First-principles data

thortveitite-type Sc2Si2O7, Sb_Sc, Sb doping level: 25% by HSE06 → length of lattice vector a 6.647 Å, b-axis length 8.547 Å, lattice parameter c 4.660 Å, doped-site bond distance d_avg, averaged over the 6 nearest neighbours 2.265 Å, relative change in volume per atom 2.649 %
monoclinic PtNiPd4Co2 (Pm) by PBEsol → density of states within about 0.4 eV of the Fermi energy 1.200 states/eV per atom, degree of spin polarisation around EF -43.64 %, maximum local spin moment 1.950 μB
orthorhombic InAl3Rh2Ir2Fe4Hf4 (Fmm2) by N12 → E_form -0.7 eV per atom
trigonal In5BN3P3 (P3m1), Mg_In (site 4 of 5), Mg doping level: 5% by r2SCAN → density of states within about 0.4 eV of the Fermi energy 0.072 states/eV per atom
In4GaScN6 (Pmm2) by MACE-MPA-0 (machine-learned potential) → E_form -0.3 eV per atom
tetragonal W5Ta4Ti (101) (P4/mmm), 9.4 Å slab by HSE06 → calculated band gap 0.0 eV
trigonal Sn2CuNi (P-3m1), In_Sn, 1 of 18 replaced by HSE06 → substitution energy E_sub 0.1 eV
monoclinic Zr8N3O2 (110) (C2/m), 16.5 Å slab by r2SCAN+D3(BJ)-ATM → surface energy per unit area 2.1 J/m^2
monoclinic PtNi (C2/m) by r2SCAN → density of states within about 0.4 eV of the Fermi energy 1.054 states/eV per atom, degree of spin polarisation around EF -56.15 %, maximum local spin moment 0.939 μB [measured: Ni0.5Pt0.5 (alloy, Fm-3m): ordered moment = 0.28 μB (for Ni, magnetic diffuse neutron scattering)]
rock-salt MgSe, Cl_Se, 1 of 27 replaced by LDA (remark: doubtful: it includes the strain energy of another functional's geometry) → substitution energy E_sub 0.0 eV
hexagonal Ni3GeTe2 (P6_3/mmc), isolated sheet, layer count 2 by LDA → work function 4.5 eV
Ga6Al2NP7 (Pm), neutral Al-on-P antisite (site 3 of 7), 32-atom cell by HSE06 → calculated electronic gap between occupied and empty levels 0.116 eV